Simulation summary

Compound	Symmetry	System	Functional	Remark	Result	expt.
Sb8Se5STe6	P1	-	r2SCAN+D3(BJ)	doubtful: it includes the strain energy of another functional's geometry	E_form -0.2 eV/atom	-
InTe	R3m	sheet, 3 layers	HSE06@PBE	-	calculated energy gap 1.2 eV	InTe (P63/mmc): band gap = 2.1 eV (film, 1 layer, scanning tunnelling spectroscopy)
VMoN2	P-3m1	(10-10) surface, d_slab = 4.8 Å	PBE	doubtful: it includes the strain energy of another functional's geometry	surface energy 2.0 J m⁻²	-
Fe6Co5Ni	Cmmm	(010) surface, d_slab = 11.9 Å	PBEsol	-	surface energy 2.6 J m⁻²	-
In4AlGaSe3S3	Cm	-	LDA	-	hole conductivity effective mass (directional harmonic mean) 0.393 mₑ	-
BaAg2As2	I4/mmm	(100) surface, d_slab = 4.5 Å	PBE	doubtful: it includes the strain energy of another functional's geometry	surface energy 0.7 J m⁻²	-
NbMoN2	P-6m2	-	PBEsol	-	lowest ω_opt(Γ) (< 0 if imaginary) 162.8 cm⁻¹	-
In2CS	P3m1	-	PET-MAD-S 1.6+D3(BJ) (machine-learned potential)	-	compression modulus 76 GPa	-
2H-MoSe2	P63/mmc	neutral H interstitial, 24-atom cell	GFN1-xTB (tight binding)	doubtful: it relaxed to a cell whose proportions differ from the given one's by over 8%	calculated maximum bandgap in the neighbourhood of the Fermi energy 0.601 eV; calculated energy separation between the highest filled and lowest empty states 0.000 eV	undoped MoSe2 (2H, P63/mmc): band gap = 1.1 eV (bulk, indirect)
Al2BN3	Amm2	-	rev-vdW-DF2	doubtful: the cell and its end members may not have kept one structure	excess enthalpy over a mechanical mixture of P-6m2 BN and P-6m2 AlN 114.0 meV atom⁻¹	-
TiPtSi2	Pmn21	-	PBEsol	-	volume per atom 14 A^3/atom	-
NbWGeSi3	Amm2	(010) surface, d_slab = 4.6 Å	PBEsol	-	calculated energy gap 0.0 eV	-